When a neutral aluminum vacancy (V$_\text{Al}$) (site 1 of 2) in tetragonal Al$_2$FeMn (space group I$\bar{4}$m2) (supercell of 36 atoms) is calculated with r²SCAN, the DOS near E$_F$ (about ±0.4 eV) is 0.454 states/eV per atom, the electron spin polarization in an energy window around E$_F$ is -52.32 %, the net spin magnetization integrated over the cell is 50.09 Bohr magnetons and the highest spin magnetic moment among all atomic sites is 3.475 Bohr magnetons.
When a (0001)-oriented surface of rhombohedral AgPt$_2$Mg$_4$ (space group R$\bar{3}$m) (thickness t = 14.2 Å) is calculated with LDA+SOC, the WF is 3.40 eV.
We ran HSE on trigonal SnCuSb (space group P3m1) (remark: doubtful: it includes the strain energy of another functional's geometry) and found that its formation enthalpy is 0.11 eV atom⁻¹.
We ran LDA (VWN) on Cr3Si-type SnMo$_3$ and found that its DOS near E$_F$ (about ±0.4 eV) is 0.593 states/eV per atom.
When a (110)-oriented surface of monoclinic Hf$_3$Ca$_2$O$_8$ (space group C2/m) (thickness t = 16.4 Å) is calculated with GGA-PBEsol, the valence band maximum below the vacuum level is 6.02 eV.
We ran HISS on a (11$\bar{2}$0)-oriented surface of rhombohedral Cd$_3$Mg$_2$S$_5$ (space group R$\bar{3}$m) (thickness t = 3.8 Å) and found that its calculated direct band gap is 2.770 eV.
When the (100) surface of ThCrS3 (space group Pnma) (3.5 Å film) is calculated with GGA-PBEsol (remark: not the ground state), the net magnetization is 0.80 μB per atom.
We ran SevenNet-l3i5 (machine-learned potential) on B2 ZrCo (space group Pm-3m) (remark: not the ground state) and found that its formation enthalpy is -0.30 eV atom⁻¹. In the lab, it shows a formation enthalpy of -71.6 kJ/mol (298 K, direct synthesis calorimetry).
When Cs2SeF2Cl4 (space group I4/mmm) is calculated with r²SCAN50, the calculated maximum gap around the Fermi energy is 6.082 eV and the calculated E$_{gap}$ (HOMO-LUMO) is 6.082 eV.
When rhombohedral Al$_5$GaN$_5$P (space group R3) is calculated with DFT-LDA, the calculated maximum gap around the Fermi energy is 2.165 eV and the calculated E$_{gap}$ (HOMO-LUMO) is 2.165 eV.
We ran r²SCAN on a lutetium dopant on a molybdenum site (Lu$_\text{Mo}$) in orthorhombic MoP$_2$ (space group Cmc2$_1$) (site fraction 1/12) and found that its substitution energy is 0.35 eV.
We ran PET-OMat-S+D3(BJ) (machine-learned potential) on a selenium dopant on an iodine site (Se$_\text{I}$) in rhombohedral AgBa$_2$O$_6$I (space group R$\bar{3}$) (site fraction 1/4) and found that its substitution energy is 0.32 eV.
We ran vdW-DF-cx on Ba5Mg4In4 (space group P-1) and found that its DOS near E$_F$ (about ±0.4 eV) is 0.803 states/eV per atom.
We ran vdW-DF2 on tetragonal AlIrSc$_2$ (space group P4/mmm) and found that its DOS near E$_F$ (about ±0.4 eV) is 0.501 states/eV per atom.
We ran r²SCAN on Li substituting for Zn in TiZnIn2 (space group P4/mmm) (1 in 8) and found that its length of lattice vector a is 4.249 Å, its c-axis length is 4.114 Å, its average nearest-neighbor distance at the 12-coordinate dopant site is 2.971 Å and its relative change in volume per atom is 0.128 %.
We ran r²SCAN on a vanadium dopant on an iron site in L12 GaFe$_3$ (space group Pm$\bar{3}$m) (site fraction 1/24) (remark: doubtful) and found that its DOS near E$_F$ (about ±0.4 eV) is 0.441 states/eV per atom, its electron spin polarization in an energy window around E$_F$ is -22.04 %, its net spin magnetization integrated over the cell is 52.79 Bohr magnetons and its highest spin magnetic moment among all atomic sites is 2.604 Bohr magnetons.
When a neutral In vacancy in Pd8In2Bi (space group P4/mmm) (33-atom cell) is calculated with r²SCAN, the DOS near E$_F$ (about ±0.4 eV) is 0.616 states/eV per atom.
When the (11-20) surface of SrCaNCl (space group R3m) (3.7 Å film) is calculated with HISS, the CBM depth below vacuum is 1.31 eV.
We ran TASK on triclinic Zn$_6$HgTe$_7$ (space group P1) and found that its calculated maximum gap around the Fermi energy is 1.909 eV and its calculated E$_{gap}$ (HOMO-LUMO) is 1.909 eV.
We ran r²SCAN on rhombohedral GeSi$_7$C$_7$Sn (space group R3m) and found that its DOS near E$_F$ (about ±0.4 eV) is 0.086 states/eV per atom.
We ran r²SCAN+D3(BJ) on epsilon-InSe (space group P-6m2) and found that its length of lattice vector a is 4.023 Å and its c-axis length is 16.87 Å. Experiment gives it a = 4.005, c = 16.64 Å (X-ray diffraction).
When a neutral platinum vacancy (V$_\text{Pt}$) (next to 2 Al and 10 Pt) in hexagonal AlPt$_5$ (space group P$\bar{6}$2m) (36-atom simulation cell, Al-rich chemical potentials) is calculated with MACE-MPA-0 (machine-learned potential), the formation enthalpy is 0.59 eV.
We ran PET-OMat-S (machine-learned potential) on orthorhombic Pt$_3$WRe$_2$Hf$_6$ (space group Cmmm) and found that its G$_{Hill}$ is 75.24 GPa, its isotropic Young's modulus in the Voigt–Reuss–Hill (VRH) scheme is 198.6 GPa, its highest Γ-point phonon frequency of the simulation cell is 186.6 cm^-1, its ΔE$_{mix}$ vs. P4/mmm Hf$_2$RePt and P4/mmm Hf$_2$WPt is 2.418 meV/atom, its Poisson's ratio (Voigt–Reuss–Hill average) is 0.320 and its isotropic aggregate V$_P$ is 4.087 km/s.
When triclinic Ta$_2$Hf$_5$C$_7$ (space group P$\bar{1}$) is calculated with r²SCAN, the DOS near E$_F$ (about ±0.4 eV) is 0.189 states/eV per atom.
When Rh2ZnIn5 (space group P42/m) is calculated with PET-OMAD-S (machine-learned potential), the K$_0$ is 92 GPa.
We ran r²SCAN+D4 on a neutral Br vacancy in vacancy-ordered double perovskite Cs2TeBr6 (space group Fm-3m) (36-atom cell, from the pure elements) and found that its formation enthalpy is 1.83 eV.
When a (0001)-oriented surface of hexagonal Rh$_2$Cr (space group P6$_3$/mmc) (thickness t = 19.1 Å) is calculated with r²SCAN, the DOS near E$_F$ (about ±0.2 eV) is 0.736 states/eV per atom.
When monoclinic Al$_2$Te$_2$S$_3$ (space group C2/m) is calculated with rev-vdW-DF2, the G$_{Hill}$ is 12.41 GPa, the isotropic Young's modulus in the Voigt–Reuss–Hill (VRH) scheme is 31.28 GPa and the Poisson's ratio (Voigt–Reuss–Hill average) is 0.260.
When tetragonal Ga$_5$HfMg$_2$ (space group I4/mmm) is calculated with PET-OMAD-S (machine-learned potential), the formation enthalpy is -0.25 eV atom⁻¹.
We ran r²SCAN+rVV10 on Rb2CrCl4 (space group I4/mmm) (remark: doubtful: it includes the strain energy of another functional's geometry) and found that its formation enthalpy is -1.98 eV atom⁻¹.
We ran MACE-MPA-0 (machine-learned potential) on monoclinic CuLaBaS$_3$ (space group P2$_1$/m) and found that its formation enthalpy is -1.71 eV atom⁻¹.
When a selenium dopant on a silicon site (Se$_\text{Si}$) in monoclinic Si$_2$CN$_4$ (space group Pc) (site fraction 1/8) is calculated with r²SCAN, the substitution energy is 6.94 eV.